Simulation summary

Calculations on holes in BaSmCuS3 (Cmcm) with r2SCAN + SOC yield a maximum power factor divided by relaxation time at 300 K of 9.3 ×10¹⁰ W/(m K² s), a maximum power factor divided by relaxation time at 600 K of 22 ×10¹⁰ W/(m K² s) and a maximum power factor divided by relaxation time at 900 K of 30 ×10¹⁰ W/(m K² s).
Calculations on BaO (P63/mmc) (evaluated at temperature T = 300 K) with r2SCAN+rVV10 yield a phonon thermal conductivity (κph) of 7.0 W/mK, a κL (isotopically pure) of 7.0 W/mK, a lattice thermal conductivity κL for 100 nm grains of 4.5 W/mK, a thermal diffusivity α (lattice only) of 4.5 mm²/s, a constant-volume heat capacity of 1.56 MJ/(m³ K) and an anharmonic phonon line width in % of frequency (heat-capacity-weighted average) of 5.3. Experimentally, BaO (Fm-3m) has a thermal conductivity of 2.3 W/(m K) (300 K).
Calculations on ScP5 (P21/m) with r2SCAN yield an rms vibrational amplitude of scandium along a single axis at T = 0 K of 0.046 Å and an rms vibrational amplitude of phosphorus along a single axis at T = 0 K of 0.048 Å.
With r2SCAN+rVV10 and r2SCAN, we obtain for Sr2ZnP2 (Ibam) a centre of the most intense infrared absorption band of 204 1/cm, an intensity of the strongest IR band of 912 km/mol, a ΣI_IR of 2561 km/mol and a largest ωLO among the polar modes of 309 1/cm.
Calculations on low-cristobalite AlPO4 with r2SCAN yield a specific heat at constant volume at 298 K of 0.739 J/g·K.
With r2SCAN, we obtain for AgZn2InS4 (I-42m) a powder SHG coefficient of 11.0 pm/V, a maximum SHG coefficient d for parallel pump and harmonic polarizations of 15.0 pm/V and a Miller's delta of 0.088 pm/V.
With r2SCAN + SOC, we obtain for In2AlAs3 (I-4m2) (remark: The undoped crystal's own electrons and holes change the coefficient by 10 μV/K or more up to 10¹⁸ per cm³ at 900 K, and the second set's often at heavier doping and lower temperature too. Those values hang on the gap, and on giving electrons and holes the same relaxation time. r2SCAN usually makes a gap too narrow. HSE06 gives these bands a gap of 1.03 eV) an intrinsic Seebeck coefficient at 600 K with DOS scattering of -634 uV/K and an intrinsic Seebeck coefficient at 900 K with DOS scattering of -413 uV/K.
With r2SCAN+rVV10, we obtain for LaGaTe2 (P21/m) a specific heat at constant volume at 298 K of 0.210 J/g·K.